| crystal | space group | case | functional | remark | result | experiment |
|---|---|---|---|---|---|---|
| Ba₂BiNbO₆ | I4/m, tetragonal | in the Ba₂TlNbO₆ lattice | HSE06 | - | computed electronic band gap 3.10 eV | Ba2BiNbO6 (double perovskite, R-3): band gap = 2.8 eV (film, 300 K, UV-vis-NIR absorption) |
| MoSe2 | C2/m | +0.75% biaxial strain in the (100) plane | vdW-DF2 | - | cell volume per atom 24.0 Å3/atom | - |
| alpha-niobium(IV) oxide | - | under +2.4% shear between [001] and [110] | r²SCAN+D3(BJ)-ATM | - | computed electronic band gap 0.70 eV | unstrained NbO2 (I41/a): band gap = 0.88 eV |
| SnPb₇Se₄Te₄ | Pm, monoclinic | biaxial ε∥ = -1.6%, (010) plane | GFN1-xTB (tight binding) | - | energy relative to the unstrained structure 6.791 meV atom⁻¹; mean in-plane stress σ∥ (positive = tensile) -2.439 GPa | - |
| C₄Cl₄S₃ | P1̄, triclinic | biaxial ε∥ = -1.5%, (001) plane | rVV10 | - | energy relative to the unstrained structure 0.937 meV atom⁻¹; mean in-plane stress σ∥ (positive = tensile) -0.498 GPa | - |
| Ni₄CuSn₂Sb | I4/mmm, tetragonal | - | PBEsol | - | DOS within ~0.2 eV of EF 0.645 states/eV per atom | - |
| Fe3Ni5 | P4/mmm | at 9 GPa | mBEEF | - | magnetic moment 1.46 μB/atom | - |
| ordered CdS₀.₂₅Te₀.₇₅ | R3m, rhombohedral | - | rMS-RPBEl | - | computed electronic band gap 0.53 eV | - |
| VWS₃Se | P3m1, trigonal | - | PBEsol+DMFT | - | largest persistent d-electron local moment in the paramagnet 0.558 Bohr magnetons; instantaneous d-shell moment (maximum over sites) 1.836 Bohr magnetons; ratio of the quasiparticle effective mass to the band mass 1.548 | - |
| IrAlF₆ | R3̄, rhombohedral | - | mBEEF | doubtful | hole conductivity effective mass (directional harmonic mean) 7.679 m₀ | - |
| K₂ZrI₄Br₂ | I4/m, tetragonal | - | SevenNet-0 (machine-learned potential) | - | cell volume per atom 42.2 Å3/atom | - |
| HfTaGe | I4/mmm, tetragonal | - | HSE06 | - | lowest zone-center optical phonon frequency (negative if imaginary) 96.46 cm⁻¹ | - |
| ordered Sr₀.₅Ca₀.₅SO₄ | R3̄, rhombohedral | -1.6% axial strain in the [0001] direction | PET-OMat-S+D3(BJ) (machine-learned potential) | - | cell volume per atom 12.9 Å3/atom | - |
| SbAlB₂P₄ | P3m1, trigonal | - | rVV10 | doubtful: it includes the strain energy of another functional's geometry | ΔHf -0.01 eV atom⁻¹ | - |
| ordered Ba₀.₂₅Sr₀.₇₅AuPb | C2/m, monoclinic | - | r2SCAN | - | cell volume per atom 29.7 Å3/atom | - |
| Rb₂CuNiCl₆ | P3̄m1, trigonal | - | r²SCAN+SOC | - | DOS within ~0.2 eV of EF 0.472 states/eV per atom; largest single-site spin moment (m_max) 1.578 Bohr magnetons; maximum on-site orbital magnetic moment (absolute value) 0.082 Bohr magnetons | - |
| ZrTa₂Fe₃ | P4/mmm, tetragonal | - | PBEsol | - | B0 208 GPa | - |
| D88 Mn₅Ge₃ | - | - | CHGNet 0.3.0 (machine-learned potential) | - | cell volume per atom 13.8 Å3/atom | - |
| LaRu₂Si | Cmcm, orthorhombic | - | r2SCAN | - | cell volume per atom 19.0 Å3/atom | - |
| Pb4HgS3Se2 | I4/mmm | - | PBEsol | - | G_Hill 24.88 GPa; Hill Young's modulus EH 64.21 GPa; single-crystal elastic constant C11 79.55 GPa; single-crystal elastic constant C12 47.07 GPa; single-crystal elastic constant C13 19.99 GPa; single-crystal elastic constant C33 128.3 GPa | - |
| AlSe₂ | Pa3̄, cubic | - | HSE06+D3(BJ) | - | DOS within ~0.4 eV of EF 0.514 states/eV per atom | - |
| MgTaCo₄Ga₂ | P4/mmm, tetragonal | - | optB88-vdW | - | DOS within ~0.2 eV of EF 0.642 states/eV per atom; spin polarization near the Fermi level 44.01 %; largest single-site spin moment (m_max) 0.292 Bohr magnetons | - |
| La2InGaC2O2 | P3m1 | - | PBEsol | - | B0 125 GPa | - |
| Ti₂MnRh₂NiGa₂ | P4̄m2, tetragonal | - | PET-OMat-S (machine-learned potential) | - | single-crystal elastic constant C44 95.26 GPa; νH 0.329; longitudinal sound speed in the polycrystalline material 5.679 km/s; polycrystalline transverse sound velocity 2.869 km/s; Debye temperature (elastic) 401.6 K | - |
| B3 zinc monoxide | - | under +1.12% shear between [110] and [001] | PBEsol+U | - | energy relative to the unstrained structure 0.269 meV atom⁻¹; shear stress 0.724 GPa | - |
| molybdenum mononitride | Pnma, orthorhombic | - | r2SCAN | - | cell volume per atom 10.1 Å3/atom | MoN (P63mc): volume = 10.01 Å³/atom (diffraction) |
| C₂H₆Hg | P2₁/c, monoclinic | - | HSE06+D3(BJ) | doubtful | effective mass of electrons 1.05 m₀ | - |
| chromium heminitride | I4₁/amd, tetragonal | - | RPA@r²SCAN | - | structural energy difference relative to the P3̄1m form 50.74 meV atom⁻¹ | - |
| ZnGeS₃ | R3̄, rhombohedral | - | MS-B86bl | - | effective mass of electrons 0.19 m₀ | - |
| CaFeOTe | P21/m | -1% biaxial strain in the (001) plane | PET-OMat-S (machine-learned potential) | - | cell volume per atom 20.9 Å3/atom | - |
| NbPdSi | Pnma, orthorhombic | - | PET-MAD-S 1.6 (machine-learned potential) | - | cell volume per atom 15.1 Å3/atom | - |
| distrontium silicate | I4/mmm, tetragonal | - | vdW-DF-C09 | - | B0 141 GPa | - |